compound & space group & case & theory & remark & result & expt. \\
\hline
titanium silicide (Ti₃Si₂) & P4/mbm, no. 127 & - & LDA & - & volume 14.5 Å³ per atom & - \\
rhenium vanadium boride (ReVB₂) & Amm2, no. 38 & - & HSE06 & - & bulk modulus 354 GPa & - \\
V-Cr compound V₃Cr₅ & P4/mmm, no. 123 & - & HISS+SOC & - & density of states within about 0.2 eV of the Fermi level 0.403 states/eV per atom & - \\
fcc Pd & - & - & LDA & - & density of states within about 0.2 eV of the Fermi level 2.131 states/eV per atom; mean Fermi velocity 3.081 10⁵ m/s; shear modulus (Hill average) 56.38 GPa; Young's modulus (Hill average) 156.1 GPa; elastic constant C11 271.4 GPa; elastic constant C12 203.1 GPa & shear modulus 43 GPa (polycrystal, 298 K, coarse-grained, ultrasonic), Young's modulus 123 GPa (polycrystal, 293 K), C11 234 GPa, C12 176 GPa (single crystal, 300 K) \\
Ni-Mg-In-Sn compound Ni₄Mg₂In₅Sn & P-42m, no. 111 & - & r²SCAN & - & formation energy -0.15 eV per atom & - \\
B1 InAs & - & [110] axis strained uniaxially by -3% & GGA-PBEsol & - & lowest optical phonon at the zone centre (negative if imaginary) 119.6 cm⁻¹ & - \\
Zr-Ag-Al compound Zr₂AgAl₂ & P4/mbm, no. 127 & - & HSE06 & doubtful: it includes the strain energy of another functional's geometry & formation energy -0.42 eV per atom & - \\
Pt-Cu-Ga compound PtCuGa₂ & I-4m2, no. 119 & - & r²SCAN & - & formation energy -0.34 eV per atom & - \\
Ru-Co compound RuCo₅ & Cmmm, no. 65 & - & r²SCAN & - & density 9.501 g/cm³; mean distance to the nearest neighbour 2.486 Å; lattice constant a 3.605 Å; lattice constant b 10.72 Å; lattice constant c 3.578 Å; mean distance from the Co site to its 12 nearest neighbours 2.531 Å & - \\
AsPTe3 & P2/m & - & LDA & - & formation energy 0.06 eV per atom & - \\
ordered Sc₀.₂In₀.₆Ga₀.₂N & R3m, no. 160 & - & PET-OMAD-S (machine-learned potential) & - & volume 14.4 Å³ per atom & - \\
ordered Cd₀.₂₅Zn₀.₇₅Se & Pm, no. 6 & - & r²SCAN & - & theoretical smallest direct gap 1.536 eV & Cd0.25Zn0.75Se (alloy, F-43m): band gap 2.46 eV (film, 15 K, photoluminescence) \\
ordered BaLaAgSe₀.₅S₂.₅ & Cm, no. 8 & - & MS1 & - & mean electron effective mass 0.32 electron masses & - \\
10H-SiC & P3m1, no. 156 & +1% biaxial strain parallel to (10-10) & GGA-PBEsol & - & lowest optical phonon at the zone centre (negative if imaginary) 88.51 cm⁻¹; mean electronic relative permittivity 7.236; long-wavelength refractive index (mean over directions) 2.690 & unstrained SiC (3C, F-43m): electronic permittivity 6.52 (index squared extrapolated to zero photon energy, refractive index extrapolation); unstrained SiC (phase not stated): refractive index 2.66 (at 632.8 nm) \\
W-Ir-Ru compound W₂IrRu & P4/mmm, no. 123 & - & MS-PBEl & - & theoretical band gap 0.00 eV & - \\
ordered ScTe₀.₅Se₀.₅ & P-6m2, no. 187 & [0001] axis strained uniaxially by +3% & r²SCAN & - & volume 23.2 Å³ per atom & - \\